Calculated properties

[PBE] FeIrNi2 (#225) (remark: doubtful): density of electronic states g(E) within roughly 0.2 eV on either side of the Fermi level = 1.457 states/eV per atom, mean carrier speed at the Fermi energy = 2.970 10⁵ m/s
[PBEsol] CoNi3 (#65), +1% (001) biaxial strain: density of electronic states g(E) within roughly 0.2 eV on either side of the Fermi level = 1.358 states/eV per atom, mean carrier speed at the Fermi energy = 2.522 10⁵ m/s, spin polarization ratio near the Fermi energy = -77.44 %, highest spin magnetic moment among all atomic sites = 1.769 Bohr magnetons, ΔE vs. the undeformed cell = 2.673 meV/atom, avg. in-plane stress (+ = tension) = 4.590 GPa; vs expt.: unstrained CoNi3 (alloy, Fm-3m): ordered moment 1.9 μB (for Co, neutron diffuse scattering)
[LDA] CGe2PbSi2 (#156), -0.8% (0001) biaxial strain: density of electronic states g(E) within roughly 0.2 eV on either side of the Fermi level = 0.270 states/eV per atom
[PBE] beta-lithium aluminide, +1.5% (001) biaxial strain: density of electronic states g(E) within roughly 0.2 eV on either side of the Fermi level = 0.179 states/eV per atom, mean carrier speed at the Fermi energy = 5.690 10⁵ m/s, ΔE vs. the undeformed cell = 1.410 meV/atom, avg. in-plane stress (+ = tension) = 0.962 GPa
[PBE] NiSi4Ti3 (#6): density of electronic states g(E) within roughly 0.2 eV on either side of the Fermi level = 0.479 states/eV per atom
[PBEsol] IrRuSi4 (#166): density of electronic states g(E) within roughly 0.2 eV on either side of the Fermi level = 0.404 states/eV per atom
[rSCAN] AlB2-type TiB2 (P6/mmm): density of electronic states g(E) within roughly 0.2 eV on either side of the Fermi level = 0.126 states/eV per atom
[PBEsol] SrLaFeTiO6 (F-43m), on the lattice of BaLaFeTiO6: density of electronic states g(E) within roughly 0.2 eV on either side of the Fermi level = 0.407 states/eV per atom, spin polarization ratio near the Fermi energy = -99.90 %, highest spin magnetic moment among all atomic sites = 0.941 Bohr magnetons
[r2SCAN] C2MoSi (#156), uniaxial [0001] strain of +1.5%: density of electronic states g(E) within roughly 0.2 eV on either side of the Fermi level = 0.274 states/eV per atom, mean carrier speed at the Fermi energy = 3.801 10⁵ m/s, ΔE vs. the undeformed cell = 3.350 meV/atom, σ_uniaxial (tensile > 0) = 5.982 GPa
[PBE] TiMoGe2 (P-6m2), +1.6% biaxial strain in the (0001) plane: density of electronic states g(E) within roughly 0.2 eV on either side of the Fermi level = 0.667 states/eV per atom, mean carrier speed at the Fermi energy = 3.439 10⁵ m/s, ΔE vs. the undeformed cell = 3.767 meV/atom, avg. in-plane stress (+ = tension) = 2.061 GPa
[r²SCAN+D3(BJ)] CuBr2 (copper(II) bromide) (#12), +0.8% (001) biaxial strain: density of electronic states g(E) within roughly 0.2 eV on either side of the Fermi level = 0.699 states/eV per atom, mean carrier speed at the Fermi energy = 3.346 10⁵ m/s, ΔE vs. the undeformed cell = 0.563 meV/atom, avg. in-plane stress (+ = tension) = 0.515 GPa
[MS2] Sr2HfRuO6 (C2/m), +3% biaxial strain in the (001) plane: density of electronic states g(E) within roughly 0.2 eV on either side of the Fermi level = 0.141 states/eV per atom, spin polarization ratio near the Fermi energy = -95.52 %, highest spin magnetic moment among all atomic sites = 1.468 Bohr magnetons
[LDA] Fe2PdPt (#65), at 2 GPa: density of electronic states g(E) within roughly 0.2 eV on either side of the Fermi level = 0.665 states/eV per atom, mean carrier speed at the Fermi energy = 4.284 10⁵ m/s, spin polarization ratio near the Fermi energy = -42.58 %, highest spin magnetic moment among all atomic sites = 2.845 Bohr magnetons
[r²SCAN+D3(BJ)-ATM] ordered Hf0.75Zr0.25N (#65), with the lattice vectors of Hf3TiN4: density of electronic states g(E) within roughly 0.2 eV on either side of the Fermi level = 0.293 states/eV per atom, GH = 186.3 GPa, polycrystalline Young's modulus (Hill) = 473.7 GPa, Poisson's ratio νH in the Hill approximation = 0.272, polycrystalline longitudinal sound velocity = 6.812 km s⁻¹, polycrystalline shear wave velocity = 3.815 km s⁻¹
[vdW-DF-C09] D03 GaMn3 (#225), with the lattice vectors of Ru3Ga: density of electronic states g(E) within roughly 0.2 eV on either side of the Fermi level = 1.195 states/eV per atom, mean carrier speed at the Fermi energy = 1.492 10⁵ m/s, spin polarization ratio near the Fermi energy = 60.14 %, highest spin magnetic moment among all atomic sites = 2.665 Bohr magnetons; vs expt.: unstrained GaMn3 (I4/mmm): ordered moment 2 μB (powder, for Mn, neutron diffraction)
[LDA] CuAl4 (R-3m): density of electronic states g(E) within roughly 0.2 eV on either side of the Fermi level = 0.365 states/eV per atom
[PBEsol] Mo2Ti (#69), uniaxial [010] strain of +1%: density of electronic states g(E) within roughly 0.2 eV on either side of the Fermi level = 1.046 states/eV per atom, mean carrier speed at the Fermi energy = 4.573 10⁵ m/s
[r2SCAN] MnFePtNi5 (Immm): density of electronic states g(E) within roughly 0.2 eV on either side of the Fermi level = 0.458 states/eV per atom, spin polarization ratio near the Fermi energy = -35.72 %, highest spin magnetic moment among all atomic sites = 3.579 Bohr magnetons
[TPSS] C3Ge2HfSi4 (#119), uniaxial [001] strain of -1%: density of electronic states g(E) within roughly 0.2 eV on either side of the Fermi level = 0.275 states/eV per atom
[r2SCAN] B1 yttrium monoselenide, at 3 GPa: density of electronic states g(E) within roughly 0.2 eV on either side of the Fermi level = 0.474 states/eV per atom, mean carrier speed at the Fermi energy = 8.876 10⁵ m/s
[PBE] PdPt3Ge2Si2 (Pm), on the lattice of PdNi3Ge2Si2: density of electronic states g(E) within roughly 0.2 eV on either side of the Fermi level = 0.250 states/eV per atom
[PBE+D3(BJ)] Cu2In5 (#139), at 6 GPa: density of electronic states g(E) within roughly 0.2 eV on either side of the Fermi level = 0.417 states/eV per atom
[r2SCAN] TaW (#65), under biaxial strain of -3.6% in the (100) plane, other dimensions fixed: density of electronic states g(E) within roughly 0.2 eV on either side of the Fermi level = 0.580 states/eV per atom, mean carrier speed at the Fermi energy = 7.789 10⁵ m/s
[PBE] L12 FeNi3 (#221): density of electronic states g(E) within roughly 0.2 eV on either side of the Fermi level = 0.729 states/eV per atom, mean carrier speed at the Fermi energy = 3.305 10⁵ m/s, spin polarization ratio near the Fermi energy = -59.31 %, highest spin magnetic moment among all atomic sites = 2.867 Bohr magnetons; vs expt.: ordered moment 2.97 μB (Cu3Au type, for Fe, ordered, neutron diffraction)